DFT results

Measurements on UCs2O2Cl4 (C2/m) find a = 11.829, b = 7.648, c = 5.781 Å (single crystal, 100 K, single-crystal X-ray diffraction, on the paper's own axes). r²SCAN predicts that UCs2O2Cl4 [C2/m] (+4.5% (010) biaxial strain) has an a of 12.55 Å, a unit-cell edge length b of 7.487 Å, a lattice parameter c of 6.143 Å, a volumetric mass density of 3.974 g/cm3, an average distance from each atom to its closest neighbor of 2.568 Å and a longest Cs bond length in the first coordination shell of 3.830 Å. r²SCAN gives Sn3Cu6AgNi2 [Imm2] (20 GPa) an a of 3.747 Å, a unit-cell edge length b of 3.747 Å, a lattice parameter c of 21.67 Å, a volumetric mass density of 10.51 g/cm3, an average distance from each atom to its closest neighbor of 2.574 Å and a shortest Ag–neighbor distance in the first coordination shell of 2.650 Å. r²SCAN predicts that GaAlCs2C4O12 [P-1] (uniaxial [100] strain of -1%) has an a of 4.706 Å, a unit-cell edge length b of 7.393 Å, a lattice parameter c of 8.253 Å, a volumetric mass density of 3.745 g/cm3, an average distance from each atom to its closest neighbor of 1.522 Å and a shortest Cs–neighbor distance in the first coordination shell of 2.989 Å. GGA-PBEsol predicts that AuCrSc2C [Cmmm] (up-up-down spin configuration) has an a of 6.357 Å, a unit-cell edge length b of 6.324 Å, a lattice parameter c of 3.809 Å, a volumetric mass density of 7.611 g/cm3 and an average distance from each atom to its closest neighbor of 2.246 Å. r2SCAN+D3(BJ) gives PtTaSSe3 [P3m1] an a of 3.569 Å, a lattice parameter c of 11.76 Å, a volumetric mass density of 8.253 g/cm3 and an average distance from each atom to its closest neighbor of 2.509 Å. r²SCAN gives VTa7 [Pmmm] (+0.8% (100) biaxial strain) an a of 3.238 Å, a unit-cell edge length b of 4.683 Å, a lattice parameter c of 9.321 Å, a volumetric mass density of 15.48 g/cm3, an average distance from each atom to its closest neighbor of 2.797 Å and a shortest V–neighbor distance in the first coordination shell of 2.738 Å. When C7H7NO3S (P-1) is measured, a = 6.152, b = 7.855, c = 7.994 Å (single crystal, 120 K, single-crystal X-ray diffraction, on the paper's own axes). r2SCAN+D3(BJ) gives C7H7NO3S [P-1] (6 GPa) an a of 5.735 Å, a unit-cell edge length b of 7.049 Å, a lattice parameter c of 7.532 Å, a volumetric mass density of 2.045 g/cm3, an average distance from each atom to its closest neighbor of 1.177 Å and a shortest N–neighbor distance in the first coordination shell of 1.222 Å. r²SCAN predicts that MgCa2O2I2 [C2/m] (remark: doubtful: two programs disagree under PBEsol) has an a of 11.74 Å. HSE predicts that HgZn4SeTe4 [P1] has an a of 6.140 Å, a unit-cell edge length b of 7.500 Å, a lattice parameter c of 7.515 Å, a volumetric mass density of 6.049 g/cm3, an average distance from each atom to its closest neighbor of 2.591 Å and a shortest Te–neighbor distance in the first coordination shell of 2.647 Å. r²SCAN predicts that Mo7Ti [Cmmm] (-3% (100) biaxial strain) has an a of 3.228 Å, a unit-cell edge length b of 4.365 Å, a lattice parameter c of 17.20 Å, a volumetric mass density of 9.859 g/cm3, an average distance from each atom to its closest neighbor of 2.686 Å and a shortest Mo–neighbor distance in the first coordination shell of 2.680 Å. Measurements on C26H12Br4GaS14 (P21/m) find a = 7.073, b = 35.602, c = 7.661 Å (single crystal, 298.1 K, single-crystal X-ray diffraction, on the paper's own axes). r2SCAN+D3(BJ) gives C26H12Br4GaS14 [P2_1/m] (+1.6% (001) biaxial strain) an a of 7.112 Å, a unit-cell edge length b of 35.91 Å, a lattice parameter c of 7.596 Å, a volumetric mass density of 2.093 g/cm3, an average distance from each atom to its closest neighbor of 1.425 Å and a shortest Br–neighbor distance in the first coordination shell of 2.333 Å. GGA-PBEsol gives Ga2CuPd4Mn [P4/mmm] an a of 4.426 Å, a lattice parameter c of 5.656 Å, a volumetric mass density of 10.25 g/cm3, an average distance from each atom to its closest neighbor of 2.625 Å, a shortest Mn–neighbor distance in the first coordination shell of 2.627 Å and a longest Mn bond length in the first coordination shell of 3.130 Å. GGA-PBEsol predicts that Pd9Mn7 [I4/mmm] (remark: not the ground state) has an a of 8.141 Å, a lattice parameter c of 6.941 Å, a volumetric mass density of 9.691 g/cm3, an average distance from each atom to its closest neighbor of 2.618 Å, a shortest Pd–neighbor distance in the first coordination shell of 2.590 Å and a longest Pd bond length in the first coordination shell of 3.241 Å. r²SCAN predicts that NbTi2CrN4 [R3m] has an a of 3.010 Å, a lattice parameter c of 29.68 Å, a volumetric mass density of 6.346 g/cm3 and an average distance from each atom to its closest neighbor of 2.110 Å. r²SCAN predicts that Bi2Pb7 [P-31m] (-2.4% (0001) biaxial strain) (remark: doubtful: the k-mesh, or the interpolation on it, may be too coarse) has an a of 6.057 Å, a lattice parameter c of 8.673 Å, an average distance from each atom to its closest neighbor of 3.493 Å, a shortest Pb–neighbor distance in the first coordination shell of 3.491 Å and a longest Pb bond length in the first coordination shell of 3.539 Å. r²SCAN predicts that Fe2YGeP [I4mm] (uniaxial [110] strain of -2.4%) has an a of 3.861 Å, a lattice parameter c of 9.740 Å, a volumetric mass density of 6.960 g/cm3, an average distance from each atom to its closest neighbor of 2.361 Å, a shortest Y–neighbor distance in the first coordination shell of 2.986 Å and a longest Y bond length in the first coordination shell of 3.861 Å. HSE gives CaMg5As4 [P-3m1] (+2% biaxial strain in the (0001) plane) an a of 4.390 Å, a lattice parameter c of 13.67 Å, a volumetric mass density of 3.357 g/cm3, an average distance from each atom to its closest neighbor of 2.733 Å, a shortest Ca–neighbor distance in the first coordination shell of 3.097 Å and a longest Ca bond length in the first coordination shell of 3.097 Å. r²SCAN predicts that Ni2Co2Ir [P4/n] has an a of 5.633 Å, a lattice parameter c of 7.283 Å, a volumetric mass density of 12.29 g/cm3 and an average distance from each atom to its closest neighbor of 2.474 Å. r²SCAN gives AuHf3N [Pm-3m] an a of 4.385 Å, a volumetric mass density of 14.70 g/cm3, an average distance from each atom to its closest neighbor of 2.374 Å, a shortest N–neighbor distance in the first coordination shell of 2.193 Å and a longest N bond length in the first coordination shell of 2.193 Å. In the lab, Pt3Nb (Pmmn) shows a = 4.564, b = 5.534 Å (cell quoted from ICSD 645212, on the paper's own axes). r²SCAN gives D0a Pt3Nb (-1% (100) biaxial strain) an a of 4.631 Å, a unit-cell edge length b of 5.516 Å, a lattice parameter c of 4.850 Å, a volumetric mass density of 18.18 g/cm3, an average distance from each atom to its closest neighbor of 2.757 Å and a shortest Pt–neighbor distance in the first coordination shell of 2.756 Å. r²SCAN predicts that K4InBrCl4 [Cm] (+1.2% biaxial strain in the (001) plane) has an a of 14.41 Å, a unit-cell edge length b of 6.451 Å, a lattice parameter c of 10.13 Å, a volumetric mass density of 2.493 g/cm3, an average distance from each atom to its closest neighbor of 3.146 Å and a shortest In–neighbor distance in the first coordination shell of 3.187 Å.